Computed values

hafnium silicate (HfSiO4) (I4_1/amd), biaxially strained by -2% in the (110) plane; PBEsol; calculated band gap Eg 5.36 eV [measured: unstrained HfSiO4 (amorphous): band gap 6.0 eV]
Cd2MgHg2ZnS6 (Cm); PBEsol+D3; calculated band gap Eg 0.79 eV
V2MoAl (Ama2); PBEsol; calculated band gap Eg 0.00 eV
B19 TiPd (Pmma), biaxially strained by +2.4% in the (100) plane; r2SCAN+rVV10; calculated band gap Eg 0.00 eV
SnGeSe4 (C2); WC; calculated band gap Eg 0.95 eV
bismuth oxyselenide (Bi2O2Se) (I4/mmm); WC; calculated band gap Eg 0.44 eV
As2SSe2 (R-3m), biaxially strained by -2.25% in the (0001) plane; PBE0-1/3; calculated band gap Eg 1.83 eV [measured: unstrained As2SSe2 (amorphous): optical gap 1.62 eV (298 K, glass; edge at 15% transmission, 0.178 cm thick (absorption about 8 cm-1), optical transmission)]
Y2SiSe (P4/mmm); r2SCAN; calculated band gap Eg 0.00 eV
Sc3PdGa2 (P4/mmm); MS2; calculated band gap Eg 0.00 eV
TaTi3C2 (P-3m1); r2SCAN; calculated band gap Eg 0.00 eV
H2P2ZrO6 (P-3m1); HSE06+D3; calculated band gap Eg 6.17 eV
HfNbMo3 (R3m); HSE06; calculated band gap Eg 0.00 eV
In2CoSn (P6_3/mmc); LDA; calculated band gap Eg 0.00 eV
Ca3PbO5 (P-43m); PBEsol; calculated band gap Eg 0.49 eV
HfTi3Al2 (P-3m1); HSE06; calculated band gap Eg 0.00 eV
BaIrRhO6 (P312); MN15-L; calculated band gap Eg 0.00 eV
Mg4SiGe (R-3m); LDA (remark: doubtful: the gap is so narrow that the bands may be crossed or inverted); calculated band gap Eg 0.09 eV
MgCd2BeTe4 (Pm); DD-RSH-CAM; calculated band gap Eg 2.58 eV
B1 magnesium telluride, biaxially strained by +3% in the (111) plane; HSE06; calculated band gap Eg 0.71 eV [measured: unstrained MgTe (phase not stated): band gap 3.49 eV]
Ga3Al2As5 (I-4m2); mTASK; calculated band gap Eg 2.11 eV [measured: Al0.40Ga0.60As (alloy, F-43m): band gap 1.92 eV (film, 296 K, band-edge photoluminescence peak energy, composition by AES)]
SrZrPt2 (P4/mmm); HSE06; calculated band gap Eg 0.00 eV
cesium bismuth bromide (Cs3Bi2Br9) (P-3m1), biaxially strained by +1.5% in the (0001) plane; DD-r2SCANH; calculated band gap Eg 4.37 eV [measured: unstrained Cs3Bi2Br9 (trigonal layered perovskite derivative, P-3m1): optical gap 2.6 eV (powder, UV-vis diffuse reflectance)]
Nb5Al3 (Cmmm), on the lattice of Nb5In3; HSE06; calculated band gap Eg 0.00 eV
P4SeS (P-1); HSE06+D3(BJ); calculated band gap Eg 0.64 eV
Cd3Hg2S4Te (Imm2), biaxially strained by -1.5% in the (100) plane; evGW0@r2SCAN; calculated band gap Eg 0.75 eV
RhCu2In (I-4m2), cell parameters taken from RhZn2In; r2SCAN; calculated band gap Eg 0.00 eV
TeSeO4 (Pmc21); HSE06+D3(BJ); calculated band gap Eg 4.77 eV
RhNiCu6 (P4/mmm); LDA; calculated band gap Eg 0.00 eV
Y3Bi5O4 (C2); optB86b-vdW; calculated band gap Eg 0.00 eV
Li3TbBi2 (P-3m1); HSE06; calculated band gap Eg 0.00 eV
C6Br4O6Ru2 (C2/m), at 0.5 GPa; optB88-vdW; calculated band gap Eg 2.16 eV
Cu2Ga2SSe3 (C2); WC; calculated band gap Eg 0.25 eV [measured: CuGaS0.5Se1.5 (alloy, I-42d): band gap 1.87 eV (experimental value quoted from Samanta)]